Calculations on Tl2HSI in P4mm with LDA yield an electron effective mass m* of 0.31 m0. Calculations on rhombohedral LiH in R3m, #160 (-4.5% biaxial strain in (0001), no Poisson relaxation) with GGA-PBEsol (remark: without LO-TO splitting) yield an ω_max(Γ) of 1183 1/cm. In experiments on unstrained LiH (Fm-3m), the highest zone-centre phonon is 592.4 cm⁻¹.